[rigid-ion Morse (force field)] TiGeO4 (#65), under biaxial strain of +1.6% in the (001) plane, other dimensions fixed: strain energy per atom = 8.337 meV per atom, mean in-plane stress σ∥ (positive = tensile) = 7.998 GPa
[DFT (PBE)] Fe2RhNi5 (#47): total magnetic moment per atom = 1.24 μ_B/atom
[DFT (PBEsol)] D022 tantalum trialuminide: E_f = -0.32 eV per atom; vs experimental value: formation enthalpy -0.283 eV/atom (298 K)
[MACE-MPA-0 (machine-learned potential)] aluminium antimonide (AlSb) (#205): polycrystalline shear modulus in the Voigt-Reuss-Hill approximation = 22.75 GPa, E_VRH = 59.16 GPa, c11 = 79.77 GPa, c12 = 34.14 GPa, c44 = 22.71 GPa, Poisson's ratio (Hill) = 0.300; vs experimental value: AlSb (F-43m): shear modulus 31.9 GPa, Young's modulus 83 GPa (polycrystal, 298 K), Poisson's ratio 0.26 (polycrystal, 298 K)
[DFT (PBE)] PbSc2B2S7 (R32): hole conductivity effective mass (directional harmonic mean) = 1.415 m₀
[CHGNet 0.3.0 (machine-learned potential)] dhcp aluminium (#194): polycrystalline shear modulus in the Voigt-Reuss-Hill approximation = 11.05 GPa, E_VRH = 31.01 GPa, energy relative to fcc = 0.61 meV per atom, Poisson's ratio (Hill) = 0.403, isotropic aggregate VP = 5.018 km s⁻¹, transverse elastic wave velocity in the polycrystal = 2.023 km s⁻¹; vs experimental value: Al (Fm-3m): Poisson's ratio 0.33 (>99.5% pure), transverse speed of sound 3.1 km/s (273 K); Al (fcc, Fm-3m): shear modulus 26.1 GPa (polycrystal), Young's modulus 70 GPa; Al (phase not stated): longitudinal speed of sound 6.42 km/s (298 K, orientation average)
[optB88-vdW] TiSnAs2Se2 (#44) (remark: doubtful: it includes the strain energy of another functional's geometry): E_f = -0.40 eV per atom
[PET-OMat-S (machine-learned potential)] LiMg2 (P-3m1): volume per atom = 21.7 Å^3/atom
[PET-MAD-S 1.6 (machine-learned potential)] hexagonal BaTiO3 (P63/mmc), -1% uniaxial strain along [1-100]: strain energy per atom = 0.951 meV per atom, applied uniaxial stress (σ > 0 for tension) = -2.342 GPa
[DFT (PBEsol)] Ba4AlGa3Si4H4 (#156): volume per atom = 20.0 Å^3/atom
[DFT (PBE)] ZrCu (#166), in the TiCu lattice: theoretical band gap = 0.00 eV
[DFT (PBE)] ordered TiSe0.5S0.5 (#44), ε_biax = +0.75% in the (100) plane: average vF = 2.158 10⁵ m/s, strain energy per atom = 1.400 meV per atom, mean in-plane stress σ∥ (positive = tensile) = 1.963 GPa
[DFT (r2SCAN)] barium hexafluorostannate (BaSnF6) (#148), ε_biax = +0.75% in the (0001) plane: theoretical band gap = 6.25 eV
[DFT (PBEsol)] TaCoAl10 (#148): volume per atom = 15.2 Å^3/atom
[DFT (PBEsol)] scandium orthotantalate (ScTaO4) (#115): D_calc = 7.697 g cm⁻³, mean nearest-neighbour distance = 2.015 Å, a-axis length = 3.486 Å
[DFT (LDA)] CdMnSeTe (#8), [100] axis strained by +1.5%, remaining dimensions unchanged: largest on-site spin moment = 4.200 μB
[DFT (PBE)] ordered Cd0.25Zn0.75O (#38): E_f = -1.28 eV per atom
[DFT (PBEsol)] Ag3Pt (#221): D_calc = 13.38 g cm⁻³, mean nearest-neighbour distance = 2.834 Å, a-axis length = 4.007 Å, mean distance d_avg of the 12 nearest atoms from the Ag site = 2.834 Å
[hybrid DFT (HSE06)] mercury thiochromite (HgCr2S4) (#227): largest on-site spin moment = 3.136 μB; vs experimental value: ordered moment 2.71 μB (for Cr, 4.2 K)
[r2SCAN+D3(BJ)] CuAu-ordered GaAs0.5P0.5, ε_biax = -4.5% in the (001) plane: theoretical band gap = 1.08 eV; vs experimental value: unstrained GaAs0.5P0.5 (alloy, F-43m): band gap 2.0 eV (300 K)
[DFT (PBEsol)] WCo3 (#221): electronic DOS in a window of about ±0.2 eV centered on the Fermi energy = 0.766 states/eV per atom, average vF = 2.328 10⁵ m/s, spin polarization P close to the Fermi level = -5.86 %, polycrystalline shear modulus in the Voigt-Reuss-Hill approximation = 170.1 GPa, E_VRH = 430.2 GPa, c11 = 470.7 GPa
[DFT (LDA)] GeInSbTe4, 2D sheet: theoretical direct gap Eg,dir = 0.702 eV
[MACE-MPA-0 (machine-learned potential)] LaYCr2O6 (#146): bulk modulus K = 164 GPa
[LAK] BaSrRu2O6 (#44): electronic DOS in a window of about ±0.2 eV centered on the Fermi energy = 0.228 states/eV per atom, spin polarization P close to the Fermi level = -95.93 %, largest on-site spin moment = 1.373 μB